{"formula": "C16H14O4S", "sg": "No. 2", "xc": "HSE06", "theoretical band gap [eV]": 3.9}
{"formula": "Sr2TaN3", "sg": "No. 36", "xc": "HSE06", "theoretical band gap [eV]": 3.3}
{"formula": "Ac5TlAl5", "sg": "No. 187", "xc": "r2SCAN", "theoretical band gap [eV]": 0.0}
{"formula": "SrInP", "sg": "No. 156", "xc": "HSE06", "theoretical band gap [eV]": 0.9}
{"formula": "lanthanum manganite (LaMnO3)", "sg": "No. 15", "xc": "HSE06", "theoretical band gap [eV]": 0.0, "experimental value": "LaMnO3 (orthorhombic perovskite, Pnma): band gap = 1.3 eV"}
{"formula": "Ti2Mn3Si4", "sg": "No. 64", "xc": "r2SCAN", "theoretical band gap [eV]": 0.0}
{"formula": "MgCdSeS", "sg": "R3m", "xc": "GW (G0W0@r2SCAN)", "theoretical band gap [eV]": 2.9}
{"formula": "BiCu3O6", "sg": "No. 65", "xc": "HSE06", "theoretical band gap [eV]": 0.0}
{"formula": "Rb2NaMnBr6", "sg": "No. 225", "xc": "r2SCAN+U+rVV10", "theoretical band gap [eV]": 0.0}
{"formula": "Ti8Sn4ON3", "sg": "No. 164", "xc": "r2SCAN", "theoretical band gap [eV]": 0.0}
{"formula": "Y6SnTe3S2", "sg": "No. 12", "xc": "r2SCAN+rVV10", "theoretical band gap [eV]": 0.0}
{"formula": "Fe6Ge2Si", "sg": "No. 189", "xc": "HSE06", "theoretical band gap [eV]": 0.0}